Simulation summary

| Crystal | Space group | Case | measured | Theory | Remark | Result |
|---|---|---|---|---|---|---|
| trigonal HfTa2NbN4 | P3m1 | - | - | PBE | - | theoretical energy gap 0.0 eV |
| SiGe | I-4m2 | - | - | r2SCAN+SOC | doubtful: it includes the strain energy of another functional's geometry | heat of formation 0.4 eV atom⁻¹ |
| fluorite-type strontium bromide | - | - | - | PW91 | - | Poisson's ratio (Voigt–Reuss–Hill average) 0.349; isotropic aggregate VP 3.284 km s⁻¹; shear sound speed (polycrystalline) 1.581 km s⁻¹; Debye temperature (elastic) 162.6 K |
| tetragonal Al5As2Sb3 | I-4m2 | (001) biaxial strain, ε = +1% | - | PBE+D3(BJ) | - | lowest zone-center optical phonon frequency (negative if imaginary) 55.06 1/cm |
| orthorhombic SrCaZr2O6 | Imm2 | - | - | LDA | without LO-TO splitting | highest-frequency Γ mode without LO–TO splitting 800 1/cm |
| Sc2YInO6 | Cm | - | - | LDA | - | heat of formation -3.4 eV atom⁻¹ |
| Ru4IrCu3Al6 | Amm2 | +3% shear strain between [001] and [010] | - | PBEsol | - | N(E) within ~0.4 eV of EF 0.500 states/eV per atom; strain energy 2.083 meV/atom; τ 1.685 GPa |
| trigonal PdCuSnBi | P3m1 | - | - | r²SCAN | - | heat of formation -0.2 eV atom⁻¹ |
| tetragonal CaPbSn2O6 | P4/mmm | - | - | HSE06@PBE | - | theoretical energy gap 3.4 eV |
| B1 scandium nitride | - | - | volume = 11.39 Å³/atom (diffraction) | PW91 | - | average volume per atom 11 Å^3/atom |
| monoclinic ScSb3SeTe5 | Cm | - | - | LDA | doubtful | effective mass of electrons 0.23 mₑ |
| Pb3HfTi2O9 | Cm | - | - | MACE-MPA-0+D3(BJ) (machine-learned potential) | - | average volume per atom 13 Å^3/atom |
| cubic strontium titanate | - | (001) biaxial strain, ε = +1% | unstrained SrTiO3 (Pm-3m): smallest direct gap = 3.85 eV (spectroscopic ellipsometry at room temperature) | GW (G0W0 from PBE) | - | theoretical lowest direct bandgap 3.511 eV |
| TaNbN2 | P3m1 | -1% uniaxial strain along [11-20] | - | PET-MAD-S 1.6 (machine-learned potential) | - | average volume per atom 11 Å^3/atom |
| LiCoTaO4 | P4322 | - | - | r²SCAN | - | magnetic moment 0.0 μ_B/atom |
| orthorhombic silica | P2_12_12_1 | - | volume = 15.57 Å³/atom (diffraction) | PET-OMAD-S (machine-learned potential) | - | average volume per atom 15 Å^3/atom |
| orthorhombic Ag5CuSn2 | Pmm2 | - | - | PBE | - | average volume per atom 19 Å^3/atom |
| HfSnS4 | C2/m | -3.6% uniaxial strain along [001] | - | PBE+D3(BJ) | - | strain energy 9.515 meV/atom; stress along the uniaxial loading direction (positive for tension) -3.810 GPa |
| WMoSe4 | - | ultrathin sheet | - | PBE0@PBE | - | CBM depth below vacuum 3.0 eV |
| MgZrO3 | Cm | -3.6% biaxial strain in the (001) plane, other dimensions held | - | HSE06@PBE | - | theoretical lowest direct bandgap 4.822 eV |
| tetragonal VMnAs | P4/nmm | - | - | MS2 | - | N(E) within ~0.2 eV of EF 0.791 states/eV per atom; spin polarisation near the Fermi level 9.58 %; maximum site-projected spin moment 3.170 μB |
| B1 hafnium nitride | - | - | C44 = 150 GPa (rock salt), Poisson's ratio = 0.25 (cubic), Debye temperature = 421 K (calorimetric) | r2SCAN+SOC | - | elastic stiffness coefficient c44 125.4 GPa; Poisson's ratio (Voigt–Reuss–Hill average) 0.256; isotropic aggregate VP 6.040 km s⁻¹; shear sound speed (polycrystalline) 3.458 km s⁻¹; Debye temperature (elastic) 505.7 K |
| hexagonal ZrCuPb | P6_3/mmc | (0001) biaxial strain, ε = +1.2% | - | PBE | - | theoretical energy gap 0.0 eV |
| rhombohedral Ga3Al2PAs4 | R3m | -1% axial strain in the [0001] direction | - | MACE-MPA-0+D3(BJ) (machine-learned potential) | - | average volume per atom 22 Å^3/atom |